First-principles data

1. Ge5Si11 (#1): HSE06 hybrid DFT electronic permittivity 12.0, refractive index 3.46, birefringence 0.004, reflectance below the gap 0.305, electronic polarisability 62.7 Å³ per formula unit
2. Mg2NiTa2O8 (#15): r²SCAN+U and HSE06 electronic permittivity 3.90, ionic permittivity 9.51, refractive index 1.97, birefringence 0.068, reflectance below the gap 0.107, electronic polarisability 16.7 Å³ per formula unit
3. Sr2CrWO6 (#14): r²SCAN+U and HSE06 electronic permittivity 6.01, ionic permittivity 15.2, refractive index 2.45, birefringence 0.209, reflectance below the gap 0.177, electronic polarisability 18.1 Å³ per formula unit
4. defect chalcopyrite cadmium indium selenide (#82): r²SCAN and r²SCAN+rVV10 electronic permittivity 6.71, ionic permittivity 3.36, refractive index 2.59, birefringence 0.011, reflectance below the gap 0.196, electronic polarisability 31.3 Å³ per formula unit
5. Zn2V3O8 (#186): r²SCAN+U and HSE06 (remark: has imaginary modes) electronic permittivity 5.22, refractive index 2.28, birefringence 0.436, reflectance below the gap 0.153, electronic polarisability 19.1 Å³ per formula unit, highest polar longitudinal frequency 750 cm-1
6. Ba4Nb2O9 (#164): r2SCAN meta-GGA (remark: has imaginary modes) electronic permittivity 4.06, refractive index 2.01, birefringence 0.110, reflectance below the gap 0.113, electronic polarisability 30.6 Å³ per formula unit, highest polar longitudinal frequency 815 cm-1
7. lead aluminate (#40): r2SCAN meta-GGA electronic permittivity 3.46, ionic permittivity 12.2, refractive index 1.86, birefringence 0.035, reflectance below the gap 0.090, electronic polarisability 10.7 Å³ per formula unit [expt.: PbAl2O4 (phase not stated): refractive index = 1.91 (at 589 nm, in the basal plane)]
8. Ca2ZrSnO6 (#146): HSE06 hybrid DFT electronic permittivity 3.76, refractive index 1.94, birefringence 0.026, reflectance below the gap 0.102, electronic polarisability 14.8 Å³ per formula unit
9. Ag2PdP2O7 (C2/c): r2SCAN meta-GGA electronic permittivity 3.78, ionic permittivity 4.75, refractive index 1.94, birefringence 0.074, reflectance below the gap 0.103, electronic polarisability 19.1 Å³ per formula unit
10. double perovskite barium manganese tungstate: PBEsol+U electronic permittivity 4.88, ionic permittivity 30.0, refractive index 2.21, birefringence 0.000, reflectance below the gap 0.142, electronic polarisability 18.5 Å³ per formula unit
11. double perovskite NaLa2TaO6: r2SCAN meta-GGA electronic permittivity 4.20, ionic permittivity 22.2, refractive index 2.05, birefringence 0.063, reflectance below the gap 0.118, electronic polarisability 17.1 Å³ per formula unit
12. Be3(AsO4)2·2H2O (#15): HSE06 hybrid DFT electronic permittivity 2.55, refractive index 1.60, birefringence 0.012, reflectance below the gap 0.053, electronic polarisability 15.3 Å³ per formula unit
13. CaMgSnF6 (P312): HSE06 hybrid DFT electronic permittivity 2.40, refractive index 1.55, birefringence 0.006, reflectance below the gap 0.046, electronic polarisability 10.2 Å³ per formula unit
14. As4Se2S3 (#15): r²SCAN and r²SCAN+rVV10 (remark: has imaginary modes) electronic permittivity 8.65, refractive index 2.94, birefringence 0.728, reflectance below the gap 0.243, electronic polarisability 39.6 Å³ per formula unit, highest polar longitudinal frequency 361 cm-1
15. Ba2OSe (#129): r²SCAN and r²SCAN+rVV10 electronic permittivity 4.51, ionic permittivity 13.9, refractive index 2.12, birefringence 0.043, reflectance below the gap 0.129, electronic polarisability 15.0 Å³ per formula unit
16. Sr4Bi2S (#64): r²SCAN and r²SCAN+rVV10 electronic permittivity 8.33, refractive index 2.89, birefringence 0.107, reflectance below the gap 0.236, electronic polarisability 44.4 Å³ per formula unit, highest polar longitudinal frequency 322 cm-1
17. half-Heusler ZrRhBi: HSE06 hybrid DFT electronic permittivity 16.1, refractive index 4.02, birefringence 0.000, reflectance below the gap 0.362, electronic polarisability 13.1 Å³ per formula unit
18. orthorhombic copper(II) tantalate: r²SCAN and HSE06 electronic permittivity 4.90, ionic permittivity 61.5, refractive index 2.21, birefringence 0.136, reflectance below the gap 0.143, electronic polarisability 14.3 Å³ per formula unit
19. magnesium selenite (#62): r2SCAN meta-GGA electronic permittivity 3.54, ionic permittivity 5.81, refractive index 1.88, birefringence 0.149, reflectance below the gap 0.093, electronic polarisability 6.22 Å³ per formula unit
20. Ga2AlCrO6 (R3): HSE06 hybrid DFT electronic permittivity 3.94, refractive index 1.99, birefringence 0.025, reflectance below the gap 0.109, electronic polarisability 11.1 Å³ per formula unit
21. La2MgFeO6 (#12): HSE06 hybrid DFT electronic permittivity 5.13, refractive index 2.26, birefringence 0.222, reflectance below the gap 0.150, electronic polarisability 16.5 Å³ per formula unit
22. Ba2SrMoO6 (I4/m): HSE06 hybrid DFT electronic permittivity 4.14, refractive index 2.03, birefringence 0.019, reflectance below the gap 0.116, electronic polarisability 19.2 Å³ per formula unit
23. Na2RuO3 (C2/c): HSE06 hybrid DFT electronic permittivity 4.74, refractive index 2.18, birefringence 0.581, reflectance below the gap 0.137, electronic polarisability 8.83 Å³ per formula unit
24. AgMoF6 (#2): r²SCAN+U and HSE06 electronic permittivity 2.54, ionic permittivity 3.87, refractive index 1.59, birefringence 0.054, reflectance below the gap 0.053, electronic polarisability 10.1 Å³ per formula unit
25. silver hexafluorotantalate (#163): HSE06 hybrid DFT electronic permittivity 2.19, refractive index 1.48, birefringence 0.028, reflectance below the gap 0.037, electronic polarisability 8.85 Å³ per formula unit
26. Ni5O8 (#12): PBEsol+U electronic permittivity 10.5, ionic permittivity 2.96, refractive index 3.24, birefringence 0.528, reflectance below the gap 0.279, electronic polarisability 22.5 Å³ per formula unit
27. δ1-lithium zinc orthophosphate: r2SCAN meta-GGA electronic permittivity 2.59, ionic permittivity 2.93, refractive index 1.61, birefringence 0.011, reflectance below the gap 0.054, electronic polarisability 6.82 Å³ per formula unit
28. sodium lutetium germanate (#62): HSE06 hybrid DFT electronic permittivity 2.98, refractive index 1.73, birefringence 0.034, reflectance below the gap 0.071, electronic polarisability 8.86 Å³ per formula unit
29. La2Si2O7 (C2/m): HSE06 hybrid DFT electronic permittivity 3.03, refractive index 1.74, birefringence 0.076, reflectance below the gap 0.073, electronic polarisability 15.6 Å³ per formula unit [expt.: La2Si2O7 (phase not stated): refractive index = 1.752 (at 589 nm, least principal value)]
30. strontium manganese trioxide (#20): HSE06 hybrid DFT electronic permittivity 5.32, refractive index 2.31, birefringence 0.304, reflectance below the gap 0.156, electronic polarisability 8.23 Å³ per formula unit [expt.: SrMnO3 (cubic perovskite, Pm-3m): electronic permittivity = 7.6 (ceramic, 300 K, infrared reflectivity above the phonon frequencies)]
31. beryllium selenide (#164): HSE06 hybrid DFT electronic permittivity 4.93, refractive index 2.22, birefringence 0.243, reflectance below the gap 0.144, electronic polarisability 4.99 Å³ per formula unit [expt.: BeSe (F-43m): electronic permittivity = 6.1]
32. Cd4Te3Se (#160): r²SCAN and r²SCAN+rVV10 electronic permittivity 7.38, ionic permittivity 3.16, refractive index 2.72, birefringence 0.010, reflectance below the gap 0.213, electronic polarisability 42.8 Å³ per formula unit